First-principles data

r2SCAN+rVV10 gives ZnBeGe2N4 (I-4) a volume of 10.2 Å³ per atom.

In the lab, Dy2InGe2 (P4/mbm) shows a volume of 22.20 Å³/atom (120 K, diffraction). r2SCAN gives Dy2InGe2 (P4/mbm) a volume of 22.5 Å³ per atom.

r2SCAN, against HSE06's band edges predicts that Co at an interstitial site in kesterite Cu2BeSnSe4 has a defect's donor level, below the conduction-band bottom of 0.33 eV and a defect's deepest level, from the nearer band edge of 0.33 eV.

r2SCAN predicts that CsCuO (Cmcm) has a density of 4.51 g/cm³, an energy above competing phases of -56 meV/atom and a cohesive energy of 3.54 eV/atom.

RPBE gives FeB-type HfSi(001) (Pnma) (slab: large) an adsorption energy of Cl by RPBE of -1.99 eV.

r2SCAN predicts that HfNbB3 (Cmcm) has a density of 9.61 g/cm³, an energy above competing phases of 13 meV/atom, a cohesive energy of 7.25 eV/atom and a states at Fermi level of 0.14 per eV per atom.

r2SCAN gives SrMg3O4 (Pm-3m) a magnetic moment of 0.00 μB per atom.

r2SCAN gives MnBe2Si (I-4m2) a density of 4.31 g/cm³, an energy above competing phases of -44 meV/atom, a cohesive energy of 4.12 eV/atom and a states at Fermi level of 0.16 per eV per atom.

HSE06+D3 predicts that Mg4Te3S (Pmm2) has a volume of 29.1 Å³ per atom.

r2SCAN gives ZnGeAsP (I212121) a density of 4.78 g/cm³, an energy above competing phases of 7 meV/atom and a cohesive energy of 3.15 eV/atom.

r2SCAN+rVV10 gives Cs2TaI6 (Fm-3m) a magnetic moment of 0.11 μB per atom.

r2SCAN predicts that PbGe7 (P-43m) has a density of 5.96 g/cm³, an energy above competing phases of 108 meV/atom, a cohesive energy of 3.64 eV/atom and a states at Fermi level of 0.02 per eV per atom.

r2SCAN predicts that ReMnIr6 (P-6m2) has a largest atomic moment of 3.57 μB, a magnetisation of 0.00 T, a size of the spin polarisation at Fermi level of 0.00 % and a lead of parallel spins over the best other order of -68 meV per magnetic atom.

r2SCAN+rVV10 gives the (100) surface of SrY2O4 (Fd-3m) (remark: perhaps lowered by a distortion) a surface energy of 1.90 J/m².

r2SCAN predicts that Zr9C2N4 (P-3c1) has a shear modulus of 100 GPa and a Young's modulus of 257 GPa.

r2SCAN predicts that Lu5Pd2Bi(112) (I4/mcm) has a surface energy of 1.17 J/m².